Calculated properties

Calculations on Ag8Sb3As [P4mm] with SevenNet-l3i5 (machine-learned potential) (remark: without LO-TO splitting) yield a highest zone-center phonon of 134 cm⁻¹. Calculations on vacancy-ordered double perovskite Cs2TeCl6 [Fm-3m] with DFT (r2SCAN) (remark: without LO-TO splitting) yield a highest zone-center phonon of 282 cm⁻¹. In experiments on Cs2TeCl6 (Fm-3m), the highest zone-centre phonon is 286 cm⁻¹ (powder, Raman). With GFN1-xTB (tight binding), we obtain for zinc-blende Sn$_{0.5}$Ge$_{0.5}$ (remark: without LO-TO splitting) a highest zone-center phonon of 229 cm⁻¹. With SevenNet-l3i5 (machine-learned potential), we obtain for orthorhombic Lu$_2$CoZn$_4$Pb$_4$ [#25] (remark: without LO-TO splitting) a highest zone-center phonon of 219 cm⁻¹.